Measurements on LaCrO3 (Pnma) find an ordered moment of 2.49 μB (powder, for Cr, neutron diffraction). We ran r2SCAN+U on orthorhombic LaCrO3 and found that its largest atomic moment is 2.37 μB, its magnetisation is 0.00 T and its lead of parallel spins over the best other order is -63 meV per magnetic atom.